Simulation summary

compound  space group  case  experiment  theory  remark  B0 [GPa]
W2Ru5Al  Amm2  on the lattice of W2Ru5Co  -  PBEsol  -  356
hexagonal Au1 In1 Nb1  P6_3/mmc  -  -  r2SCAN  -  151
cubic Co1 Ni3 Se4  P-43m  -  -  PBEsol  -  50
tetragonal Fe3 Mn1 Se4  P-42m  -  -  SevenNet-0 (machine-learned potential)  -  39
trigonal Ca3 Se1 Te2  P-3m1  cell parameters taken from Ca3STe2  -  PBEsol  -  51
tetragonal B1 In2 La1 Mn2  P4/mmm  -  -  PET-OMat-S (machine-learned potential)  -  72
orthorhombic Al1 Co3 Ir1 Ti3  C222_1  -  -  PET-OMat-S (machine-learned potential)  -  164
rhombohedral F6 K1 U1  R-3  -  -  PBEsol  -  12
Ni2AgAl5  Imm2  -  -  EAM (force field)  doubtful: it relaxed to a cell whose proportions differ from the given one's by over 8%  102
tetragonal Al1 Co2 Cu1  P4/mmm  -  -  EAM (force field)  -  88
orthorhombic Al4 B3 P7  Imm2  -  -  r2SCAN  -  113
orthorhombic Ag1 Mg1 Te4 Zn2  Ama2  -  -  r2SCAN  -  45
hexagonal Ca2 Ge1 Sn1 Zn2  P-6m2  -  -  r2SCAN  -  51
GaAl2As3  P3m1  -  -  PBEsol  -  72
Ag2CdSiSe4  I-42m  -  -  PBEsol  -  59
Ba3Ga4Si2  C2/m  -  -  SevenNet-l3i5 (machine-learned potential)  -  40
SrRuTeO6  P312  -  -  SevenNet-l3i5 (machine-learned potential)  -  87
Mo2CrTiN4  P-3m1  -  -  r2SCAN  -  344
orthorhombic ordered Ta0.5Nb0.5As  Imm2  -  -  vdW-DF2  -  135
cubic Ge1 N1 Sc3  Pm-3m  -  -  HSE12  -  128
rhombohedral tungsten trioxide (WO3)  R-3c  cell parameters taken from TeO3  unstrained WO3 (P21/c): bulk modulus 27 GPa  PBEsol  -  78
monoclinic Br4 Cl2 K1 Li1 Te1  C2  -  -  MACE-MPA-0+D3(BJ) (machine-learned potential)  -  16
orthorhombic Ni1 Si4 Ta2 Ti1  Pmm2  -  -  PBEsol  -  164
trigonal cadmium telluride (CdTe)  P-3m1  -  CdTe (zincblende, F-43m): bulk modulus 42 GPa (powder, high-pressure XRD)  LDA  -  34
MoReGaC  P-3m1  -  -  HSE06  -  203
SrTl2Se2O8  R-3m  -  -  SevenNet-0 (machine-learned potential)  -  14
trigonal Nb10 Pb7  P-31m  -  -  PET-MAD-S 1.6 (machine-learned potential)  -  111
LiYbTe2  Imma  -  -  PET-OMat-S (machine-learned potential)  -  39
monoclinic Ag1 O6 Sr2 W1  C2/m  -  -  PET-MAD-S 1.6 (machine-learned potential)  -  108
monoclinic Ge1 In1 N3 Zn1  Cc  -  -  PET-OMAD-S (machine-learned potential)  -  156
hexagonal C2 Ga1 Ge1 Hf4  P-6m2  -  -  r2SCAN  -  158
Ta2Pt2AlIn  P-4m2  -  -  LDA  -  192